First-principles data

B20 PtAl by r²SCAN -> mean atomic volume 14.5 A^3/atom
AgInSn [R3m] by PET-MAD-S 1.6 (machine-learned potential) -> mean atomic volume 23.1 A^3/atom
tetragonal LaC2, at a pressure of 12 GPa by PET-OMat-S (machine-learned potential) -> mean atomic volume 15.3 A^3/atom; vs experiment: LaC2 (I4/mmm) at ambient pressure: volume = 16.95 Å³/atom (diffraction)
GaB2As2Sb [I-4m2] by GGA-PBEsol -> mean atomic volume 17.9 A^3/atom
HfV2B6 [R-3m] by GGA-PBEsol -> mean atomic volume 8.4 A^3/atom
Na2IF [P4/mmm] by DFT-LDA -> mean atomic volume 23.6 A^3/atom
alpha-Sn [Fd-3m], at 0.5 GPa by GGA-PBE -> mean atomic volume 36.4 A^3/atom; vs experiment: Sn (Fd-3m) at ambient pressure: volume = 34.19 Å³/atom (diffraction)
rock-salt HfN [Fm-3m], (110)-plane biaxial strain: -2.4% by PET-OMAD-S (machine-learned potential) -> mean atomic volume 11.0 A^3/atom; vs experiment: unstrained HfN (Fm-3m): volume = 11.53 Å³/atom (diffraction)
ScInN2 [R3m] by vdW-DF-cx -> mean atomic volume 15.1 A^3/atom
rock-salt InN [Fm-3m] by r²SCAN -> mean atomic volume 12.6 A^3/atom; vs experiment: InN (P63mc): volume = 15.39 Å³/atom (diffraction)
InGaN2 [P-4m2] by GFN1-xTB (tight binding) -> mean atomic volume 14.8 A^3/atom
GaAlN2 [R-3m] by GGA-PBEsol -> mean atomic volume 8.9 A^3/atom
fluorite-type CoSi2, +1.5% uniaxial strain parallel to [001] by GFN1-xTB (tight binding) -> mean atomic volume 13.7 A^3/atom; vs experiment: unstrained CoSi2 (Fm-3m): volume = 12.87 Å³/atom (diffraction)
bcc Rb by DFT-LDA -> mean atomic volume 77.9 A^3/atom; vs experiment: volume = 88.70 Å³/atom (90 K, diffraction)
CaZn2N2 [P-3m1] by PET-MAD-S 1.6 (machine-learned potential) -> mean atomic volume 12.3 A^3/atom
Ti2AlC MAX phase, (0001)-plane biaxial strain: -1% by r²SCAN -> mean atomic volume 13.6 A^3/atom
TiNbN2 [P-6m2] by r²SCAN -> mean atomic volume 10.3 A^3/atom
wurtzite ZnTe [P6_3mc] by DFT-LDA -> mean atomic volume 26.6 A^3/atom; vs experiment: volume = 27.59 Å³/atom (diffraction)
Au2Bi [Fd-3m], at 6 GPa by DFT-LDA -> mean atomic volume 19.8 A^3/atom; vs experiment: Au2Bi (Fd-3m) at ambient pressure: volume = 20.87 Å³/atom (diffraction)
defect chalcopyrite HgGa2Te4 by r2SCAN+D3(BJ) -> mean atomic volume 31.8 A^3/atom
α-LiAlO2 [R-3m], -0.8% biaxial strain in the (11-20) plane by MACE-MPA-0 (machine-learned potential) -> mean atomic volume 8.2 A^3/atom; vs experiment: unstrained LiAlO2 (P41212): volume = 10.52 Å³/atom (diffraction)
Zr2Ni [I4/mcm] by GGA-PBE -> mean atomic volume 18.5 A^3/atom; vs experiment: volume = 18.32 Å³/atom (diffraction)
AuCu3-type YIn3 [Pm-3m] by DFT-LDA -> mean atomic volume 23.0 A^3/atom; vs experiment: volume = 24.33 Å³/atom (diffraction)
rhombohedral Al4C3 [R-3m] by DFT-LDA -> mean atomic volume 11.3 A^3/atom; vs experiment: volume = 11.42 Å³/atom (diffraction)
rock-salt RbI [Fm-3m] by PET-OMAD-S (machine-learned potential) -> mean atomic volume 48.5 A^3/atom; vs experiment: volume = 49.47 Å³/atom (diffraction)
AgZn [Fd-3m] by r2SCAN+rVV10 -> mean atomic volume 15.5 A^3/atom; vs experiment: AgZn (Pm-3m): volume = 15.72 Å³/atom (diffraction)
rutile SnO2 [P42/mnm] by GGA-PBE -> mean atomic volume 12.9 A^3/atom; vs experiment: volume = 11.92 Å³/atom (diffraction)
zinc-blende BP [F-43m], -3% uniaxial strain parallel to [111] by GFN1-xTB (tight binding) -> mean atomic volume 11.7 A^3/atom; vs experiment: unstrained BP (F-43m): volume = 11.77 Å³/atom (diffraction)
MgCdHgS3 [P3m1] by PBE+D3(BJ) -> mean atomic volume 24.4 A^3/atom
Ca2ZnN2 [I4/mmm] by GGA-PBEsol -> mean atomic volume 15.6 A^3/atom; vs experiment: volume = 16.26 Å³/atom (diffraction)
CaCN2 [R-3m], (0001)-plane biaxial strain: -0.75% by WC -> mean atomic volume 14.2 A^3/atom; vs experiment: unstrained CaCN2 (R-3m): volume = 14.54 Å³/atom (diffraction)
Heusler TaRu2Ga [Fm-3m] by GGA-PBEsol -> mean atomic volume 14.4 A^3/atom